First-principles data

polar orthorhombic ZrO2 (space group Pca2_1) with 12.5% of the cations replaced by Ta and 6.25% of the anions replaced by N (fully relaxed, single Zr28Ta4O60N4 SQS) was studied in r2SCAN+rVV10 (remark: not checked against measurements), where its lattice parameter a equals 5.257 Å, its lattice parameter b equals 5.038 Å and its lattice constant c equals 5.072 Å.
Within RPBE, Heusler AlHfNi2 is found to have a lattice parameter a of 6.1457 Å. In the lab, it shows a = 6.081 Å (Cu2MnAl type).
cubic (zinc blende) Al0.75Sc0.25N with 12.5 cation% substitutional Zn and compensating N vacancies (4.17% of N sites) (fully relaxed, single Al30Sc12Zn6N46 SQS) was studied in LDA (remark: not checked against measurements), where its lattice parameter a equals 4.490 Å.
Within r²SCAN, Hf0.5Zr0.5O2:La (Pca2₁, 12.5% cation-site substitution, 3.12% of O sites vacant for charge balance) (film orientation (001), +2% biaxial strain, Hf14Zr14La4O62 simulation cell, one quasi-random structure) (remark: not checked against measurements; the polar phase is strongly distorted) is found to have a lattice parameter a of 5.414 Å, a lattice parameter b of 5.228 Å and a lattice constant c of 5.112 Å.
a perovskite SrTiO3/CaZrO3 (111) superlattice (3 and 1 cation planes in turn, stress-free, space group R3, pseudocubic axes a ≤ b ≤ c) was studied in r2SCAN+rVV10 (remark: not checked against measurements), where its lattice parameter a equals 3.938 Å, its b equals 3.938 Å, its lattice parameter c equals 3.938 Å, its formula unit volume Vfu equals 61.06 Å³, its average cation–anion–cation bond angle between linked octahedra equals 162.8 degrees and its largest deviation of α, β or γ from 90° equals 0.2 degrees.
Within r²SCAN, layered hexagonal (held flat) ZnO with Be on 41.7% of the cation sites (stress-free, one quasi-random Zn28Be20O48 cell) (remark: not checked against measurements) is found to have a lattice parameter a of 3.070 Å and a lattice constant c of 4.914 Å.
La-doped layered hexagonal Al0.67Sc0.33N (8.33% of cation sites, layers held flat) (fully relaxed, single Al28Sc16La4N48 SQS) was studied in LDA (remark: not checked against measurements), where its lattice parameter a equals 3.498 Å and its lattice constant c equals 4.338 Å.
Within r2SCAN+rVV10, Sr2TiO4 in the Ruddlesden-Popper structure with 1 substitutional Pb on the Sr sublattice per 4-formula-unit cell (stress-free, space group Cm, the ideal Ruddlesden-Popper cell's axes a ≤ b) (remark: not checked against measurements) is found to have a lattice parameter a of 3.877 Å, a b of 3.884 Å, a lattice parameter c of 12.599 Å, a formula unit volume Vfu of 94.86 Å³, an average cation–anion–cation bond angle between linked octahedra of 178.0 degrees and a largest deviation of α, β or γ from 90° of 0.5 degrees.
Within LDA, perovskite-phase BaTiO3 with Mg occupying 1 of the Ba sites in 8 formula units (relaxed to zero stress, P4mm symmetry, referred to the pseudocubic cell with a ≤ b ≤ c) (remark: not checked against measurements) is found to have a lattice parameter a of 3.906 Å, a b of 3.906 Å, a lattice parameter c of 4.022 Å, a formula unit volume Vfu of 61.36 Å³ and an average cation–anion–cation bond angle between linked octahedra of 172.4 degrees.
orthorhombic NiLuC2 (Amm2, No. 38) (cell setting with a < b < c) was studied in r²SCAN (remark: the lattice has imaginary phonons at 295 K in one or more functionals), where its lattice parameter a equals 3.461 Å, its b equals 4.456 Å and its lattice parameter c equals 5.923 Å. When it is measured, a = 3.451, b = 4.479, c = 5.986 Å (single crystal, 298 K, single-crystal XRD, on the paper's own axes).
w-AlN:Cr with Cr at 33.3% of cation sites (fully relaxed, single Al32Cr16N48 SQS) was studied in HSE (remark: not checked against measurements), where its lattice parameter a equals 3.194 Å and its lattice constant c equals 4.835 Å.
cation-deficient wurtzite GaN with 4.17% of cation sites vacant to compensate Hf on 12.5% of cation sites (fully relaxed, single Ga40Hf6N48 SQS) was studied in r²SCAN (remark: not checked against measurements), where its lattice parameter a equals 3.244 Å and its lattice constant c equals 5.170 Å.
a (001) superlattice of rock-salt SrO and BaO (2 and 2 cation planes in turn, stress-free, space group P4/nmm, pseudocubic axes a ≤ b) was studied in r2SCAN+rVV10 (remark: not checked against measurements), where its lattice parameter a equals 5.345 Å, its b equals 5.345 Å, its lattice parameter c equals 5.351 Å and its formula unit volume Vfu equals 38.22 Å³.
Within GGA-PBEsol, w-ZnO:Mg with Mg at 75% of cation sites (fully relaxed, single Mg36Zn12O48 SQS) (remark: not checked against measurements) is found to have a lattice parameter a of 3.274 Å and a lattice constant c of 5.106 Å.
trigonal Al2SrSi2 (P-3m1, No. 164) was studied in r²SCAN, where its lattice parameter a equals 4.190 Å and its lattice parameter c equals 7.444 Å. Experimentally, it has a = 4.19, c = 7.429 Å (trigonal CaAl2Si2-type, powder XRD).
Within GGA-PBEsol, zinc blende Ga0.75Sc0.25N with Al on 50% of the cation sites (stress-free, one quasi-random Al24Sc12Ga12N48 cell) is found to have a lattice parameter a of 4.524 Å.
Within GGA-PBEsol, rock salt Al0.67Sc0.33N with Gd on 12.5% of the cation sites (stress-free, one quasi-random Al26Sc16Gd6N48 cell) (remark: not checked against measurements) is found to have a lattice parameter a of 4.365 Å.
HfO2:Sr (Pca2₁, 3.12% cation-site substitution, 1.56% of O sites vacant for charge balance) (film orientation (001), +1% biaxial strain, Hf31SrO63 simulation cell, one quasi-random structure) was studied in GGA-PBEsol (remark: not checked against measurements), where its lattice parameter a equals 5.292 Å, its lattice parameter b equals 5.073 Å and its lattice constant c equals 5.034 Å.
Within r²SCAN, Y-doped zinc-blende Ga0.75Sc0.25N (16.7% of cations replaced) (fully relaxed, single Ga28Sc12Y8N48 SQS) (remark: not checked against measurements) is found to have a lattice parameter a of 4.717 Å.
Within r2SCAN+rVV10, perovskite SrTiO3 with 1 Hf for Ti in 4 formula units ((001) film at 0% biaxial strain, space group P1, pseudocubic axes a ≤ b) (remark: not checked against measurements; for one orientation of the dopants) is found to have a lattice parameter a of 3.946 Å, a b of 3.946 Å, a lattice parameter c of 3.969 Å, a formula unit volume Vfu of 61.78 Å³, an average cation–anion–cation bond angle between linked octahedra of 167.8 degrees and a largest deviation of α, β or γ from 90° of 0.1 degrees.
Within r²SCAN, Zn/Zr co-substituted wurtzite GaN with cation-site fractions of 4.17% Zn and 4.17% Zr (fully relaxed, single Ga44Zn2Zr2N48 SQS) (remark: not checked against measurements) is found to have a lattice parameter a of 3.205 Å and a lattice constant c of 5.200 Å.
Within r²SCAN, zinc-blende-type AlN alloyed with Mg and Si at cation fractions of 16.7% and 16.7%, respectively (fully relaxed, single Al32Mg8Si8N48 SQS) (remark: not checked against measurements) is found to have a lattice parameter a of 4.383 Å.
Within r2SCAN+rVV10, the (11-20)-oriented 180° domain wall in Al0.583Ga0.417N with the wurtzite structure (armchair inversion domain boundary, single random configuration of 240 sites) is found to have a single-domain lattice parameter a of 3.132 Å and a lattice parameter c of a single domain of 5.066 Å.
rocksalt-structured AlN with substitutional Hf (6.25% of cation sites) and charge-compensating cation vacancies (2.08% of cation sites) (fully relaxed, single Al44Hf3N48 SQS) was studied in GGA-PBEsol (remark: not checked against measurements), where its lattice parameter a equals 4.090 Å.